First-principles data

Q: What does PW91 give for rocksalt titanium(III) nitride?
A: The volume is 9.6 Å³/atom.
In the lab, TiN (Fm-3m) shows a volume of 9.51 Å³/atom (diffraction).